Calculated properties

crystal, space group, system, functional, remark, result, measured
monoclinic ordered BaCaSi0.5Ge0.5Se4, "Pm, #6", -, HSE06 hybrid DFT, -, avg. 1NN shell distance (Se site) 2.301 Å, -
tetragonal ordered GeAs0.25P0.75, "I4mm, #107", 3 GPa, vdW-DF3-opt1, -, atomic volume 18 Å³ per atom, -
tetragonal Ga2ZnCu3, "P4/mmm, #123", -, HSE12s, -, theoretical band gap Eg 0.0 eV, -
Cu3Au-type Pt3V, -, uniaxial strain ε = -1% along [111], PET-OMat-S (machine-learned potential), without LO-TO splitting, highest Γ-point phonon frequency 181 1/cm, -
Mg2STe, I-42d, -, DFT (PBEsol), without LO-TO splitting, highest Γ-point phonon frequency 331 1/cm, -
tetragonal NiCs2Br5, "I4mm, #107", -, DFT (PBEsol), -, atomic volume 36 Å³ per atom, -
triclinic BeNa2GeSe3S, "P1, #1", (001) plane strained biaxially by -0.75%, r2SCAN meta-GGA, -, atomic volume 23 Å³ per atom, -
CoGa2Se4, I-42m, -1.5% biaxial strain in the (001) plane, TASK, -, max. atomic spin moment ms 2.488 μ_B, -
tetragonal Ti4CuRh3, "P4/mmm, #123", -, DFT-LDA, -, density of states within about 0.2 eV of the Fermi energy 1.107 states/eV per atom, -
monoclinic BiNa5F8, "C2/m, #12", -, r2SCAN meta-GGA, -, "wavenumber of the lowest-lying optical phonon at the Brillouin zone centre (negative if imaginary) 29.32 1/cm; orientationally averaged electronic relative permittivity εr,∞ 1.983; isotropically averaged refractive index n(λ → ∞) 1.408", -
orthorhombic Al3AgTi2, "Cmmm, #65", (010) plane strained biaxially by +1.5%, HSE06 hybrid DFT, -, wavenumber of the lowest-lying optical phonon at the Brillouin zone centre (negative if imaginary) 110.2 1/cm, -
hexagonal PtZrHfN, "P-6m2, #187", -, LAK, -, atomic volume 16 Å³ per atom, -
L12 FePt3, "Pm-3m, #221", -, r²SCAN+rVV10, -, total magnetic moment per atom 1.2 μ_B/atom, "FePt3 (disordered fcc, Fm-3m): saturation moment per atom 1 μB (disordered by cold working, low temperature)"
tetragonal Zn2Ag2Y, "I4/mmm, #139", -, DFT-LDA, -, theoretical band gap Eg 0.0 eV, -
wurtzite-kesterite ZnAg2SiS4, -, (010) plane strained biaxially by -1.5%, DFT (PBEsol), -, theoretical Eg^dir 1.821 eV, "unstrained ZnAg2SiS4 (Pc): optical gap 3.28 eV (at an unstated temperature, by diffuse reflectance spectroscopy)"
wurtzite GaN, P63mc, +6.75% shear strain between [11-20] and [1-100], r2SCAN meta-GGA, -, mean NN distance 1.935 Å; minimum first-shell coordination distance d_min of Ga 1.935 Å; first-shell Ga bond distance (max.) 1.960 Å, -